First-principles data

Sn3GeO8 (space group C2/m, no. 12) (uniaxial strain ε = -2.4% along [010]) was studied in PBEsol, where its lattice constant a equals 9.393 Å, its lattice constant b equals 6.127 Å, its lattice constant c equals 4.755 Å, its density equals 6.757 g/cm³, its mean distance to the nearest neighbour equals 1.960 Å and its shortest distance from Sn to its first shell of neighbours equals 2.016 Å.
WMoO6 (space group Imma) (+0.5% biaxial strain in the (100) plane) was studied in r2SCAN, where its lattice constant a equals 7.482 Å, its lattice constant b equals 7.524 Å, its lattice constant c equals 8.080 Å, its density equals 5.488 g/cm³, its mean distance to the nearest neighbour equals 1.813 Å and its shortest distance from Mo to its first shell of neighbours equals 1.718 Å.
Within rev-vdW-DF2, Al3B5N8 (space group Pmm2, no. 25) (at a pressure of 4.5 GPa) is found to have a lattice constant a of 2.694 Å, a lattice constant b of 5.783 Å, a lattice constant c of 9.677 Å, a density of 2.721 g/cm³, a mean distance to the nearest neighbour of 1.522 Å and a shortest distance from N to its first shell of neighbours of 1.380 Å.
MgZn2O3 (space group F222, no. 22) was studied in PBE, where its lattice constant a equals 4.638 Å, its lattice constant b equals 4.639 Å, its lattice constant c equals 13.73 Å, its density equals 4.564 g/cm³ and its mean distance to the nearest neighbour equals 1.995 Å.
Experimentally, PtTe (R-3m) has a = 3.953, c = 19.794 Å (single crystal, 200 K, single-crystal X-ray diffraction). Within PBE+D3(BJ), PtTe (space group R-3m, no. 166) is found to have a lattice constant a of 3.962 Å, a lattice constant c of 19.57 Å, a density of 12.08 g/cm³, a mean distance to the nearest neighbour of 2.601 Å, a shortest distance from Te to its first shell of neighbours of 2.601 Å and a longest distance from Te to its first shell of neighbours of 2.601 Å.
Experimentally, Sc3InB (Pm-3m) at ambient pressure has a = 4.56 Å (diffraction). perovskite-type Sc3InB (at a pressure of 6 GPa) was studied in r2SCAN, where its lattice constant a equals 4.588 Å, its density equals 4.480 g/cm³ and its mean distance to the nearest neighbour equals 2.484 Å.
As measured, unstrained KAlMo2O8 (P-3m1) has a = 5.545, c = 7.07 Å and a density of 3.4 g/cm³ (X-ray density). Within PBE, KAlMo2O8 (space group P-3m1, no. 164) (-2.4% equibiaxial strain in (0001)) is found to have a lattice constant a of 5.474 Å, a lattice constant c of 7.504 Å, a density of 3.292 g/cm³, a mean distance to the nearest neighbour of 1.874 Å, a shortest distance from K to its first shell of neighbours of 2.992 Å and a longest distance from K to its first shell of neighbours of 3.752 Å.
Within PBEsol, KBiHf2O6 (space group Pmm2, no. 25) is found to have a lattice constant a of 4.084 Å, a lattice constant b of 8.293 Å, a lattice constant c of 4.156 Å, a density of 8.270 g/cm³, a mean distance to the nearest neighbour of 2.144 Å and a shortest distance from K to its first shell of neighbours of 2.852 Å.